First-principles data

Crystal & Space group & experiment & Method & Remark & Result \\
\hline
(C$_{4}$H$_{6}$O$_{2}$N$_{2}$)(C$_{2}$H$_{2}$O$_{4}$)·2H$_{2}$O & #2 & - & r2SCAN+rVV10 & - & electrons per atom (filled shells, C 2p) 2.2; band centre from the valence band top (filled shells, C 2p) -5.55 eV; electrons per atom (filled shells, H 1s) 0.5; band centre from the valence band top (filled shells, H 1s) -6.12 eV; electrons per atom (filled shells, O 2p) 4.8; band centre from the valence band top (filled shells, O 2p) -3.40 eV \\
Ca2Rh4ZnGa3 & P-4m2 & - & DFT (r2SCAN) & - & electrons per atom (filled shells, Rh 4d) 8.6; band centre from the Fermi level (filled shells, Rh 4d) -2.13 eV; electrons per atom (filled shells, Zn 3d) 10; band centre from the Fermi level (filled shells, Zn 3d) -7.08 eV; electrons per atom (filled shells, Ga 4s) 1.3; band centre from the Fermi level (filled shells, Ga 4s) -6.69 eV \\
Hf$_{2}$TaSn & #123 & - & DFT (r2SCAN) & - & mean Bader charge (Hf) 0.90 e; mean Bader charge (Ta) -0.62 e; mean Bader charge (Sn) -1.19 e \\
RbKCo2Br6 & C2/c & - & r2SCAN+U+rVV10 & - & electrons per atom (filled shells, Rb 4p) 6.0; band centre from the valence band top (filled shells, Rb 4p) -9.27 eV; electrons per atom (filled shells, K 3p) 6.0; band centre from the valence band top (filled shells, K 3p) -11.61 eV; electrons per atom (filled shells, Co 3d) 7.3; band centre from the valence band top (filled shells, Co 3d) -3.20 eV \\
TiPd$_{8}$Cu$_{2}$ & #12 & - & DFT (r2SCAN) & metallic, and in good metals electrons carry most of the heat & bulk over shear modulus 3.11; longitudinal sound speed 4.90 km/s; transverse sound speed 2.32 km/s; mean sound speed 2.61 km/s; Debye temperature 321 K; minimum lattice thermal conductivity 0.90 W/(m K) \\
KLaCdO$_{3}$ & #11 & - & DFT (r2SCAN) & - & mean electron effective mass 0.51 m_e \\
Rb2NpPuSe4 & P2/m & - & r2SCAN+rVV10 & - & site moments (Np) 3.73 μB; site moments (Pu) 4.87 μB \\
ZrTa$_{14}$W & #65 & - & DFT (r2SCAN) & - & formation energy 0.0 eV/atom \\
Sc$_{3}$TaCo$_{4}$ & #47 & - & DFT (r2SCAN) & - & field gradient Vzz (Ta) -8.57 ×10²¹ V/m²; field gradient's asymmetry (Ta) 0.97; quadrupole coupling size (Ta) 657 MHz; highest NQR line (Ta) 126 MHz \\
K$_{3}$GdI$_{6}$ & #5 & - & hybrid DFT (HSE06) & - & computed least direct gap 4.37 eV; computed band gap with spin-orbit coupling 3.81 eV \\
Sr$_{2}$ZnGa & #123 & - & DFT (r2SCAN) & - & states at the Fermi level 0.65 per eV per atom \\
Ca2Ga3 & Fdd2 & - & DFT (r2SCAN) & - & elastic constant (C11) 86.1 GPa; elastic constant (C12) 41.6 GPa; elastic constant (C13) 19.8 GPa; elastic constant (C22) 81.0 GPa; elastic constant (C23) 31.3 GPa; elastic constant (C33) 94.9 GPa \\
La$_{2}$Cu$_{3}$AgGa$_{4}$ & #115 & - & DFT (r2SCAN) & - & resistivity times mean free path along worst axis 16.2 ×10⁻¹⁶ Ω m² \\
CaBi$_{2}$ & #63 & - & r2SCAN+rVV10 & - & reflectance (450 nm) 56 %; reflectance (550 nm) 56 %; reflectance (633 nm) 61 %; reflectance (650 nm) 63 % \\
K$_{2}$Pa$_{2}$S$_{5}$ & #64 & - & r2SCAN+rVV10 shifted to the HSE06 gap & - & refractive index at 589 nm (along a) 2.48; refractive index at 589 nm (along b) 2.16; refractive index at 589 nm (along c) 2.16 \\
Rb$_{2}$Pt$_{3}$PuS$_{6}$ & #69 & - & r2SCAN+rVV10 & - & net magnetic moment 0.0 μB/atom \\
BiIn$_{2}$SbTe$_{4}$ & #10 & - & r2SCAN+rVV10 & - & nearest neighbours (Sb–Te) 3.12 Å; nearest neighbours (Bi–Te) 3.16 Å; nearest neighbours (In–Te) 3.19 Å \\
YBiFe$_{6}$(BO$_{3}$)$_{8}$ & #3 & - & hybrid DFT (HSE06) & - & computed band gap 3.5 eV \\
CrU2N3 & Immm & - & DFT (r2SCAN) & - & sizes of spin moments (with spin-orbit coupling, Cr) 1.89 μB; sizes of spin moments (with spin-orbit coupling, U) 1.24 μB \\
Cu$_{3}$Nb$_{2}$O$_{8}$ & #2 & ordered moment = 0.69 μB (triclinic, polar helicoidal magnetic phase, powder, for Cu, 1.6 K) & hybrid DFT (HSE06) & - & sizes of the largest moments within atomic spheres (Cu) 0.75 μB; sizes of the largest moments within atomic spheres (O) 0.11 μB \\
KLuO$_{2}$ & #166 & - & r2SCAN + spin-orbit coupling & - & valence spin splitting 0.00 meV; valence spin splitting coefficient α 0.00 eV Å; conduction spin splitting 0.00 meV; conduction spin splitting coefficient α 0.00 eV Å \\
Y$_{3}$Co$_{2}$Ge$_{3}$ & #63 & - & DFT (r2SCAN) & - & formation energy -0.7 eV/atom \\
PdAlCrO$_{6}$ & #102 & - & DFT (r2SCAN) & - & electrons per atom (filled shells, O 2p) 4.9; band centre from the valence band top (filled shells, O 2p) -3.42 eV \\
YPd$_{8}$Pt$_{4}$ & #139 & - & DFT (r2SCAN) & - & field gradient Vzz (Y) 0.69 ×10²¹ V/m²; field gradient's asymmetry (Y) 0.00 \\